Calculated properties

Compound  Space group  Case  expt.  Theory  Remark  net magnetization [Bohr magnetons per atom]
MnGeCl$_{6}$  R3  -  -  rev-vdW-DF2  -  0.62
VPt3  Pm-3m  (111) surface, 4.5 Å film  -  LDA  -  0.00
FeAlF$_{5}$(100) slab  Immm  5.4 Å thick  -  vdW-DF-C09  -  0.57
Heusler MnCo2Si  Fm-3m  (110) surface, 3.9 Å film  -  r2SCAN+rVV10  -  1.45
PtNi$_{2}$  -  slab model of the (001) surface, parent-cubic {110} orientation, with a thickness of about 12 Å  -  PBE  -  0.57
AgP2VSe6  C2  sheet, 2 layers  -  r2SCAN+D3(BJ)  -  0.20
FeNi$_{3}$S$_{4}$  -  two-dimensional crystal  -  PBE  -  0.08
L10 NiFe  P4/mmm  -  NiFe (alloy, Fm-3m): saturation moment per atom = 1.64 μB (magnetic induction)  r2SCAN+rVV10  -  1.76
CsFe$_{2}$SiAs  I4mm  -  -  PBEsol  -  0.47
FeNiB$_{2}$(100) slab  I$\bar{4}$m2  4.4 Å thick  -  PBE  -  0.44
CoNi$_{2}$Cu$_{3}$  Pmmm  -  -  PBEsol  -  0.45
La$_{2}$NiO$_{4}$  Fmmm  -  -  revPBE  -  0.18
ordered NiGe$_{0.5}$Si$_{0.5}$  -  slab model of the (100) surface, ca. 9 Å thick, outermost germanium exchanged for vanadium  -  r2SCAN  -  0.29
TiNb$_{2}$Co$_{9}$  Cmmm  -  -  WC  -  0.00
brucite-type H$_{2}$FeO$_{2}$  -  two-dimensional crystal, 2L  -  vdW-DF  -  0.80
CsCrF4  P-62m  -  -  r2SCAN  -  0.50
NiSePS2  C2  sheet, 2 layers  -  PBE+D3(BJ)  -  0.37
CrSBr  Pmmn  two-dimensional crystal, 2L  -  HSE06  -  1.00
FeAg  P4/mmm  -  -  PW91  -  1.41
Co4Ag5Sn3  P3m1  -  -  PBE  -  0.39
CsNdTe$_{2}$(11$\bar{2}$0) slab  R$\bar{3}$m  4.6 Å thick  -  PBEsol  not the ground state  0.75
TiAu$_{3}$  I4/mmm  -  -  revPBE  -  0.01
TaN  -  slab model of the (11$\bar{2}$0) surface, ca. 7 Å thick, outermost tantalum exchanged for molybdenum  -  HSEsol  -  0.20
Co(001) slab  Fm$\bar{3}$m  13.8 Å thick  -  RPBE  -  1.69